r²SCAN gives NaCl-type strontium monotelluride a CBM effective mass of 0.36 m_0.
PBE+D3(BJ) predicts that In₃GaSe₃S (P3m1) (ε_biax = +0.75% in the (0001) plane) has a CBM effective mass of 0.08 m_0.
In the lab, TaS2 (phase not stated) shows a formation enthalpy of -84.6 kcal/mol (298 K). LDA predicts that tantalum(IV) sulfide (TaS₂) (R3̄m) has an enthalpy of formation of -1.2 eV atom⁻¹.
PBE predicts that TaMnCoAl (F-43m) (+1.5% uniaxial strain along [110]) has a ρ of 10.07 g cm⁻³, a mean NN distance of 2.566 angstrom, a smallest first-neighbour distance of cobalt of 2.564 angstrom, a maximum first-shell Co–neighbour separation r_max of 2.601 angstrom and a mean lateral strain ε_lat of -0.364 %.
r²SCAN+D3(BJ) gives Hf₃Zr₂S₃Se₇ (P3m1) (ε_biax = -0.75% in the (0001) plane) an a of 3.700 angstrom, a c-axis length of 30.58 angstrom, a ρ of 6.261 g cm⁻³, a mean NN distance of 2.628 angstrom, a smallest first-neighbour distance of hafnium of 2.543 angstrom and a maximum first-shell Hf–neighbour separation r_max of 2.669 angstrom.
vdW-DF-cx gives Rb₂Au₂Zr₂PN₃ (Fmm2) a CBM effective mass of 0.31 m_0.
r²SCAN+rVV10 predicts that BaVO₂S (Pmm2) (collinear AFM, moments changing sign from one (100) plane to the next) has a net magnetization of 0.0 μ_B/atom.
PBE predicts that Cd₂SeTe (R3̄m) has a ρ of 6.900 g cm⁻³, a mean NN distance of 2.928 angstrom, an a of 4.163 angstrom, a c-axis length of 20.76 angstrom and a mean distance between the cadmium site and the 6 closest atoms of 2.963 angstrom.
PBE predicts that MgZr2TiBi2 (Immm) has a maximum first-shell Ti–neighbour separation r_max of 3.141 angstrom.
PBEsol predicts that CoRhAl₂ (P4/mmm) has an enthalpy of formation of -0.8 eV atom⁻¹.
PBE+D3(BJ) predicts that TaSTe (P6̄m2) has an enthalpy of formation of -0.7 eV atom⁻¹.
When Cu2S (P43212) is measured, the volume is 15.02 Å³/atom (diffraction). SevenNet-l3i5 (machine-learned potential) predicts that cuprous sulfide (Cu₂S) (Cmcm) has a V/N of 17 Å^3/atom.
In the lab, NbN (cubic, Fm-3m) shows a density of 8.47 g/cm³ (298 K). PBE predicts that zinc-blende niobium mononitride has a ρ of 6.567 g cm⁻³, a mean NN distance of 2.063 angstrom, an a of 4.764 angstrom and a minimum distance from Nb to any other atom of 2.063 angstrom.
r²SCAN predicts that TaVO₅ (Pmc2₁) (fixed TaNbO₅ cell) has a CBM effective mass of 1.20 m_0.
Measurements on K3VO4 (I-42m) find a volume of 17.82 Å³/atom (diffraction). r²SCAN+SOC predicts that tripotassium vanadate (K₃VO₄) (I4̄2m) has a V/N of 20 Å^3/atom.
Stillinger-Weber (force field) gives HgZnSeTe (R3m) (uniaxial strain ε = -2% along [0001]) (remark: without LO-TO splitting) an ω_max(Γ) of 293 cm⁻¹.
PBE predicts that thortveitite (Sc2Si2O7) (C2/m) (-2% biaxial strain in the (001) plane) has a computed lowest direct band-gap energy E_dir of 4.489 eV.
PBEsol gives AgNaBeF₄ (P6₃) a V/N of 13 Å^3/atom.
PBE+D3(BJ)+SOC predicts that Mg₂Bi (I4/mmm) (remark: doubtful: it includes the strain energy of another functional's geometry) has an enthalpy of formation of 0.0 eV atom⁻¹.
PBE predicts that Y2O2Te (I4/mmm) has a ρ of 5.777 g cm⁻³, a mean NN distance of 2.489 angstrom, an a of 3.937 angstrom, a c-axis length of 12.51 angstrom and a mean distance between the yttrium site and the 4 closest atoms of 2.248 angstrom.
Experimentally, unstrained AlAs (F-43m) has a band gap of 2.16 eV. GW (G₀W₀@PBE) gives zinc-blende aluminium arsenide (F4̄3m) (ε_biax = +1% in the (001) plane, all other strains zero) a computed band gap of 2.1 eV.
PET-OMAD-S (machine-learned potential) gives Ge₃Si₃N₈ (P6̄) (ε_biax = +3% in the (0001) plane) a strain energy per atom of 27.86 meV per atom and a mean in-plane stress (negative in compression) of 12.65 GPa.
SevenNet-0 (machine-learned potential) predicts that YAlTaNbO₈ (P2) (uniaxial strain ε = +1% along [010]) has a strain energy per atom of 0.450 meV per atom and a uniaxial stress σ (positive in tension) of 1.216 GPa.
PBEsol gives SrCaPb₂O₆ (I4̄2m) (remark: doubtful: it includes the strain energy of another functional's geometry) an enthalpy of formation of -1.8 eV atom⁻¹.